DFT results

TaTiCrC₃ in Imm2 by PET-OMat-S (machine-learned potential) => Γ-point frequency of the computational cell's topmost phonon branch 764.4 cm⁻¹
GaBrI2 in C2/m, at 4.5 GPa by HSE06+D3 => calculated lowest direct band-gap energy E_dir 3.285 eV
AlLiCs₂Cl₆ in Fm3̄m, keeping the Cs₂LiScCl₆ lattice by DFT-HSE06 => mean nearest-neighbour (NN) spacing 2.667 Å, average Al-site bond length (6 nearest neighbors) 2.362 Å
ZnLiPd₆Pt₄ in I4/mmm by r²SCAN+rVV10 => volume 14.3 Å³/atom
AlLi₂ in Cmcm, keeping the Li₂Ga lattice by DFT-r2SCAN => density of electronic states g(E) within roughly 0.2 eV on either side of the Fermi level 0.235 states/eV per atom
SnMoTi₆ in Pm3̄ by MS1 => volume 17.3 Å³/atom
Zn₂TiSi in P4/mmm, ε_biax = -2% in the (001) plane by DFT-PBEsol => frequency of the lowest Γ-point optical mode (negative values denote imaginary frequencies) 160.4 cm⁻¹
AlGaTa₄C₂ in P6̄m2 by PET-OMat-S (machine-learned potential) => volume 14.5 Å³/atom
HgLi₂GeS₂Se₂ in C2 by PET-OMat-S+D3(BJ) (machine-learned potential) => VRH shear modulus G 15.52 GPa, aggregate Young's modulus Y (VRH) 41.45 GPa, ν_VRH 0.336, vL (polycrystal) 3.632 km s⁻¹, aggregate shear-wave velocity VS 1.807 km s⁻¹, Debye temperature ΘD from the average sound velocity 214.7 K
B4N2AsP in Pm, at 4.5 GPa by SevenNet-0 (machine-learned potential) (remark: doubtful: it relaxed to a cell whose proportions differ from the given one's by over 8%) => volume 8.7 Å³/atom
AlAgO₂ in P6₃/mmc by DFT-PBEsol (remark: without LO-TO splitting) => highest-frequency Γ mode without LO–TO splitting 782 cm⁻¹ [experimental value: AlAgO2 (3-layer polytype, R-3m): highest zone-centre phonon 711 cm⁻¹ (powder, Raman)]
Pd₂Au₃ in I4/mmm by mBEEF (remark: doubtful) => density of electronic states g(E) within roughly 0.2 eV on either side of the Fermi level 0.467 states/eV per atom
CH₄ in I4̄3m, at a pressure of 2 GPa by HSE06+D3 => mean nearest-neighbour (NN) spacing 1.086 Å, d_min(C–first shell) 1.086 Å, distance from C to its farthest first-shell neighbor 1.086 Å
MgGa2Se4 in I-42m by PET-MAD-S 1.6 (machine-learned potential) (remark: without LO-TO splitting) => highest-frequency Γ mode without LO–TO splitting 291 cm⁻¹
Sr2InTaO6 in C2/m by AM05 => calculated E_gap 3.97 eV [experimental value: Sr2InTaO6 (P21/c): band gap 3.84 eV (powder, diffuse reflectance)]
CSe in Pnma, at a pressure of 0.5 GPa by HSE06+D3 => calculated lowest direct band-gap energy E_dir 3.876 eV